Calculated properties

[LDA] iridium (Ir) (I4/mmm, No. 139): mean atomic volume = 14.2 Å³ per atom; vs experiment: Ir (Fm-3m): volume = 14.15 Å³/atom (diffraction)
[PBEsol] Ca2AgY (P4mm, No. 99), at the lattice parameters of Ca2MgY (remark: doubtful): product of resistivity and electron mean free path along the c direction = 16.54 10⁻¹⁶ Ω m²